First-principles data

PBE+D3 gives Li16Sb2N8O (R-3) (at 3 GPa) an electron effective mass of 0.46 mₑ. PBEsol predicts that TiSiC2 (P3m1) (remark: doubtful) has an electron effective mass of 0.26 mₑ. PBEsol gives La2Cl3Br3 (Pm) (remark: doubtful) an electron effective mass of 4.03 mₑ. PBE predicts that the lead cadmium telluride PbCdTe2 (P3m1) (at 1 GPa) has an electron effective mass of 0.29 mₑ. PBE+D2 predicts that rock-salt LiCl (Fm-3m) (+0.8% biaxial strain in the (110) plane) has an electron effective mass of 0.47 mₑ. PBE predicts that AlN (F-43m) (+2% biaxial strain in the (111) plane) has an electron effective mass of 0.38 mₑ. LDA predicts that B2TaNbO8 (I-4m2) (+1% uniaxial strain along [110]) (remark: doubtful: the result may have an error that comes from the set-up or the analysis) has an electron effective mass of 3.76 mₑ. r²SCAN+rVV10 predicts that β-SiBr4 (+0.75% uniaxial strain along [001]) has an electron effective mass of 0.68 mₑ. r²SCAN+rVV10 predicts that Be4I5Br3 (P1) (at 0.5 GPa) (remark: doubtful) has an electron effective mass of 0.84 mₑ. PBE+D3 gives Sr3AsCl3 (Pm-3m) (on the lattice of Sr3PCl3) an electron effective mass of 0.40 mₑ. PBE gives LaLuAl2O6 (P4/mmm) an electron effective mass of 0.53 mₑ. PBE+D3(BJ) gives MgGeO3 (P4mm) an electron effective mass of 0.24 mₑ. LDA gives the lanthanum yttrium gallium oxide LaYGa2O6 (R32) (at 10 GPa) an electron effective mass of 0.53 mₑ. r2SCAN gives Cd3Hg3S5Se (P3m1) an electron effective mass of 0.06 mₑ. r2SCAN gives the potassium selenide K2Se (Fm-3m) (on the lattice of K2Te) an electron effective mass of 0.35 mₑ. PBEsol gives ZnS (P63mc) an electron effective mass of 0.17 mₑ. Experimentally, ZnS (phase not stated) has an electron mass of 0.28 m_e (at Γ). r2SCAN predicts that the lithium tantalum niobium oxide Li2TaNbO6 (Pmm2) has an electron effective mass of 0.59 mₑ. GLLB-SC predicts that an isolated sheet of Mg2SnSe6S has an electron effective mass of 0.62 mₑ. PBEsol gives wurtzite CdS an electron effective mass of 0.12 mₑ. As measured, it has an electron mass of 0.21 m_e (wurtzite, 300 K). GLLB-SC predicts that Li8GeO6 (R-3) (-0.8% biaxial strain in the (0001) plane) has an electron effective mass of 0.74 mₑ. PBEsol predicts that α-Ga2O3 (R-3c) (+1% uniaxial strain along [0001]) has an electron effective mass of 0.23 mₑ. In the lab, Ga2O3 (alpha (corundum, rhombohedral), R-3c) shows an electron mass of 0.297 m_e (film, in the basal plane, infrared ellipsometry). PBE predicts that Ge3Si3N8 (C2) (+2% biaxial strain in the (010) plane) has an electron effective mass of 0.32 mₑ. PBEsol predicts that Li4Cl3Br (C2/m) (+2.4% biaxial strain in the (010) plane) has an electron effective mass of 0.44 mₑ. AM05 gives an isolated sheet of CuSbBr4 an electron effective mass of 0.37 mₑ. TASK gives GaAl2As3 (I-4m2) (+2% uniaxial strain along [001]) (remark: doubtful) an electron effective mass of 0.33 mₑ. LAK predicts that Hf2SnSiO8 (I-4m2) (-3% biaxial strain in the (001) plane) has an electron effective mass of 0.58 mₑ. r²SCAN+D3(BJ) predicts that the magnesium oxide MgO has an electron effective mass of 0.37 mₑ. RPBE gives MgZnSiGeO6 (R3) (+0.5% uniaxial strain along [0001]) an electron effective mass of 0.32 mₑ. LDA gives 2H-MoTe2 (P63/mmc) an electron effective mass of 0.45 mₑ. PBE+D3(BJ) predicts that InGa3Se2S2 (P3m1) (+3% biaxial strain in the (0001) plane, other dimensions held) has an electron effective mass of 0.11 mₑ. TPSS predicts that the scandium thallium sulfide ScTlS2 (P6_3/mmc) (+2.4% biaxial strain in the (10-10) plane, other dimensions held) (remark: doubtful) has an electron effective mass of 1.33 mₑ. TPSS predicts that the cadmium mercury zinc sulfide Cd2HgZnS4 (P3m1) (+0.8% biaxial strain in the (0001) plane) has an electron effective mass of 0.11 mₑ.